First-principles data

InY2Al4N7 [R3m] | PBEsol | hole mass (harmonic mean over directions): 0.676 m_e
wurtzite BP, +6.75% shear strain between [1-100] and [11-20] | r2SCAN | hole mass (harmonic mean over directions): 0.340 m_e | energy relative to the unstrained cell: 30.90 meV/atom | shear stress: 12.58 GPa
Tl4AsP3S8Se8 [C2], on the lattice of In4AsP3S8Se8 | r2SCAN | hole mass (harmonic mean over directions): 0.624 m_e
Ag5Te2Cl [No. 12], on the lattice of Ag5Se2Cl | mTASK | hole mass (harmonic mean over directions): 0.445 m_e
scheelite-type LuVO4, +0.8% uniaxial strain along [100] | r2SCAN (remark: doubtful) | hole mass (harmonic mean over directions): 2.092 m_e
Ba2Bi2O5 [No. 14] | r2SCAN+D4 | hole mass (harmonic mean over directions): 1.462 m_e
Cs2InH5 [No. 123], +1% uniaxial strain along [110] | mTASK (remark: doubtful: the differences between the cells may be largely numerical noise or rounding) | hole mass (harmonic mean over directions): 1.442 m_e
C2H6Hg [No. 14], at 2 GPa | HLE17 | hole mass (harmonic mean over directions): 1.996 m_e
CoI3 [No. 12] | GLLB-SC (remark: doubtful) | hole mass (harmonic mean over directions): 0.757 m_e
Cu2Nb2O7 [C2/m] | r2SCAN | hole mass (harmonic mean over directions): 2.055 m_e | largest spin moment on one atom: 0.682 μB
Sr2MgH6 [No. 164], -1% uniaxial strain along [11-20] | PBEsol (remark: doubtful) | hole mass (harmonic mean over directions): 0.779 m_e
HfTiNi2Si2 [No. 160], -0.5% biaxial strain in the (0001) plane | PBEsol | hole mass (harmonic mean over directions): 0.924 m_e | energy relative to the unstrained cell: 0.821 meV/atom | mean in-plane stress, positive in tension: -1.683 GPa
Be2BO3H [No. 167], -1.5% biaxial strain in the (0001) plane | PBEsol | hole mass (harmonic mean over directions): 1.422 m_e | energy relative to the unstrained cell: 5.837 meV/atom | mean in-plane stress, positive in tension: -6.409 GPa
BaSr3O4 [No. 221] | AM05+U | hole mass (harmonic mean over directions): 0.857 m_e
RbLiMoO4 [No. 159] | r2SCAN (remark: doubtful) | hole mass (harmonic mean over directions): 3.714 m_e
AlO [Imm2], -1% biaxial strain in the (010) plane | r2SCAN | hole mass (harmonic mean over directions): 1.329 m_e | energy relative to the unstrained cell: 2.519 meV/atom | mean in-plane stress, positive in tension: -2.670 GPa
YAuOS [No. 67], -1% biaxial strain in the (001) plane | PBEsol (remark: doubtful: the gap is so narrow that the bands may be inverted) | hole mass (harmonic mean over directions): 0.261 m_e
K2VI5Br [No. 107] | r2SCAN (remark: doubtful) | hole mass (harmonic mean over directions): 1.003 m_e
NaCoC4O4 [No. 119] | r2SCAN | hole mass (harmonic mean over directions): 3.153 m_e
Y4C3 [No. 220] | r2SCAN | hole mass (harmonic mean over directions): 0.224 m_e
Sr4N2HBr [No. 166] | r2SCAN (remark: doubtful) | hole mass (harmonic mean over directions): 3.175 m_e
C10H10O2S2 [C2/c], -0.75% biaxial strain in the (010) plane | rVV10 (remark: doubtful) | hole mass (harmonic mean over directions): 3.569 m_e
Li2GeTe3 [No. 9] | HSE06 | hole mass (harmonic mean over directions): 0.721 m_e
W3MoO12 [No. 25] | r2SCAN (remark: doubtful) | hole mass (harmonic mean over directions): 1.612 m_e
VSeSN3Cl2 [No. 2] | r2SCAN+rVV10 | hole mass (harmonic mean over directions): 2.649 m_e
Sn2SiSe3S [No. 9] | LDA | hole mass (harmonic mean over directions): 0.716 m_e
ScAg2InS4 [No. 10] | PBEsol (remark: doubtful) | hole mass (harmonic mean over directions): 0.523 m_e
LaYSiN2O2 [No. 156], on the lattice of LaYCN2O2 | LAK (remark: doubtful) | hole mass (harmonic mean over directions): 2.380 m_e
Ga2Se2Te [No. 109] | LDA | hole mass (harmonic mean over directions): 0.344 m_e
Rb6H4ClF [C2/m] | r2SCAN+D3(BJ) (remark: doubtful) | hole mass (harmonic mean over directions): 3.003 m_e
MgZnC [No. 93] | LDA | hole mass (harmonic mean over directions): 0.177 m_e | median energy of the optical transitions: 3.963 eV
3R-MoS2, +6.75% shear strain between [11-20] and [0001] | r2SCAN+D3(BJ) | hole mass (harmonic mean over directions): 0.703 m_e | energy relative to the unstrained cell: 4.413 meV/atom | shear stress: 1.134 GPa [lab value: unstrained MoS2 (2H, P63/mmc): hole mass 0.8 m_e (in the basal plane, 20 K, ARPES)]